Computed values

1. Ba2PrRuO6 (I4/mmm): PBEsol DOS near EF (about ±0.4 eV) 0.607 states/eV per atom, spin polarisation near the Fermi level 0.08 %, maximum local spin moment 1.197 μB [measured: Ba2PrRuO6 (P21/c): ordered moment 2.2 μB (powder, for Pr, 7 K, neutron diffraction)]
2. tetragonal Nb2CoIrNi8 (P-4m2, tetragonal): PBEsol DOS near EF (about ±0.4 eV) 1.091 states/eV per atom, spin polarisation near the Fermi level -27.25 %, maximum local spin moment 1.444 μB
3. tetragonal LiNbIrAl (P4_222, tetragonal): optPBE-vdW DOS near EF (about ±0.4 eV) 0.531 states/eV per atom, ΔE relative to the F-43m configuration 350.3 meV per atom
4. monoclinic Au7Ag2In2 (C2/m, monoclinic), +1% uniaxial strain along [001]: PBEsol DOS near EF (about ±0.4 eV) 0.307 states/eV per atom
5. monoclinic ordered Ge1.25Si1.75C (Pm, monoclinic), at 5 GPa: revTPSS DOS near EF (about ±0.4 eV) 0.101 states/eV per atom
6. trigonal Ag7Au2Sn3 (P3m1, trigonal): PBEsol+D3(BJ) DOS near EF (about ±0.4 eV) 0.311 states/eV per atom
7. Ir3Rh3Pt2Al8 (Fmm2), Fmm2 order with 57% unlike pairs: r2SCAN DOS near EF (about ±0.4 eV) 0.257 states/eV per atom
8. rhombohedral Sb4Se3 (R-3m, rhombohedral): MS0 DOS near EF (about ±0.4 eV) 0.117 states/eV per atom
9. C10H6Br2AgI4N2 (P-1), at 2 GPa: r2SCAN+D3(BJ)-ATM (remark: doubtful: the average over energy may be far from the value at the Fermi level itself, and can even change the other way) DOS near EF (about ±0.4 eV) 0.115 states/eV per atom
10. MgIn7La4Pt2Li2 (P1), -1.5% biaxial strain in the (001) plane: r2SCAN DOS near EF (about ±0.4 eV) 0.583 states/eV per atom, strain energy per atom 3.545 meV per atom, mean in-plane stress σ∥ (positive = tensile) -1.612 GPa
11. V2TiReS8 (Pmm2), Pmm2 order with 57% unlike pairs: r2SCAN+D3(BJ) DOS near EF (about ±0.4 eV) 0.197 states/eV per atom, spin polarisation near the Fermi level 49.94 %, maximum local spin moment 0.897 μB
12. Ba3Bi2C7 (I4/mmm): mBEEF DOS near EF (about ±0.4 eV) 0.846 states/eV per atom
13. LuFeSi (Pnma): HSE06 DOS near EF (about ±0.4 eV) 0.631 states/eV per atom
14. rhombohedral CdCr2VO6 (R3, rhombohedral), R3 order with 100% unlike pairs: SOGGA11 DOS near EF (about ±0.4 eV) 0.397 states/eV per atom, spin polarisation near the Fermi level 89.27 %, maximum local spin moment 2.791 μB
15. orthorhombic Ga3Al3N5P (Pmm2, orthorhombic), -0.5% uniaxial strain along [010]: r2SCAN (remark: doubtful: the average over energy may be far from the value at the Fermi level itself, and can even change the other way) DOS near EF (about ±0.4 eV) 0.031 states/eV per atom
16. TiFeCoSi (P4222): optB86b-vdW DOS near EF (about ±0.4 eV) 0.716 states/eV per atom, spin polarisation near the Fermi level 23.74 %, maximum local spin moment 0.526 μB
17. PtTi (Pnma): HISS DOS near EF (about ±0.4 eV) 0.349 states/eV per atom
18. tetragonal manganese dihydride (I4/mmm, tetragonal), at 15 GPa: HSE06 (remark: not the ground state) DOS near EF (about ±0.4 eV) 0.176 states/eV per atom, maximum local spin moment 2.362 μB
19. hexagonal SnSiCo6Ge4 (P6/mmm, hexagonal): r2SCAN (remark: doubtful) DOS near EF (about ±0.4 eV) 0.432 states/eV per atom
20. monoclinic barium ozonide (C2/c, monoclinic): SOGGA DOS near EF (about ±0.4 eV) 0.709 states/eV per atom
21. triclinic Au4Ag3CdIn (P-1, triclinic), P-1 order with 67% unlike pairs: PBEsol DOS near EF (about ±0.4 eV) 0.281 states/eV per atom, ΔE relative to the Cm configuration -0.528 meV per atom
22. Au3InSb2 (Cmcm), +2% uniaxial strain along [100], other dimensions held: r2SCAN DOS near EF (about ±0.4 eV) 0.360 states/eV per atom, strain energy per atom 2.863 meV per atom, uniaxial stress (tension positive) 1.956 GPa
23. orthorhombic LuScNb2Si2 (Ima2, orthorhombic): r2SCAN DOS near EF (about ±0.4 eV) 0.684 states/eV per atom
24. orthorhombic C10H6As4O4 (Fmmm, orthorhombic), +2.4% biaxial strain in the (001) plane, other dimensions held: r2SCAN DOS near EF (about ±0.4 eV) 0.049 states/eV per atom
25. CoPtNi2Si4 (Amm2), Amm2 order with 60% unlike pairs: PBEsol (remark: doubtful: it relaxed to a cell whose proportions differ from the given one's by over 8%) DOS near EF (about ±0.4 eV) 0.394 states/eV per atom, Γ-point frequency of the computational cell's topmost phonon branch 527.1 cm⁻¹, relative energy vs. the I4mm ordering with 100% heteroatomic pairs -0.233 meV per atom
26. rhombohedral FeAu (R-3m, rhombohedral), no spin: r2SCAN DOS near EF (about ±0.4 eV) 2.054 states/eV per atom, E − EFM (reference started ferromagnetic) 1569 meV per Fe atom
27. trigonal IrCoCu2Al6 (P-3m1, trigonal), P-3m1 order with 0% unlike pairs: r2SCAN-L DOS near EF (about ±0.4 eV) 0.285 states/eV per atom
28. rhombohedral CuMoF6 (R-3, rhombohedral): r2SCAN DOS near EF (about ±0.4 eV) 0.479 states/eV per atom, spin polarisation near the Fermi level 99.97 %, maximum local spin moment 1.308 μB
29. InSb4Te7 (P-3m1), +1.6% biaxial strain in the (0001) plane, other dimensions held: OFR2 DOS near EF (about ±0.4 eV) 0.259 states/eV per atom
30. monoclinic ordered SrMgZn0.5Hg1.5Si2 (Pm, monoclinic): PBEsol DOS near EF (about ±0.4 eV) 0.202 states/eV per atom, relative energy vs. the Cm ordering with 39% heteroatomic pairs -0.228 meV per atom
31. Nb4Si4BiSb3 (I4mm): PBEsol DOS near EF (about ±0.4 eV) 0.236 states/eV per atom
32. trigonal VMo2TaSe8 (P3m1, trigonal), on the lattice of VMo2TaS8: HSE06 DOS near EF (about ±0.4 eV) 0.151 states/eV per atom, spin polarisation near the Fermi level 0.52 %, maximum local spin moment 1.191 μB